| Compound | Symmetry | System | Theory | Result | experimental value |
|---|---|---|---|---|---|
| Ba8Nb7VO28 | Cm | - | r2SCAN | shear modulus of elasticity 15 GPa; Young's modulus E 40 GPa | - |
| orthorhombic La$_3$Si | Pnma | (111) facet | r2SCAN | WF 2.48 eV | - |
| CrB-type NbB | Cmcm | spin-paired calculation | r2SCAN | calculated energy band gap 0.00 eV | NbB (Cmcm): band gap 0 eV (a metal, no gap) |
| ScTaGe | P4/nmm | - | r2SCAN | bulk modulus B 127 GPa | - |
| lautite (CuAsS) | Pnma | - | r2SCAN+rVV10 | average surface energy of the equilibrium crystal shape 0.63 J m-2; Wulff area fraction of the main facet family 15 %; Wulff shape flatness 1.076; elongation of the equilibrium morphology 1.03; ECS sphericity 0.96; nanoparticle formation energy (size 5 nm) -0.142 eV per atom | - |
| Heusler ScPd$_2$Ga | - | - | r2SCAN | mass density 8.55 g cm⁻³; formation energy with respect to competing phases -12 meV per atom; E$_{coh}$ per atom 4.64 eV per atom; DOS at the Fermi level 0.47 per eV per atom | - |
| orthorhombic CuCdAlTe$_3$ | C222$_1$ | - | r2SCAN+rVV10 | mean atomic volume 29.4 Å³/atom | - |
| tetragonal BeCdSi$_2$As$_4$ | I-4 | - | HSE06 | formation energy from the elements -0.20 eV per atom | - |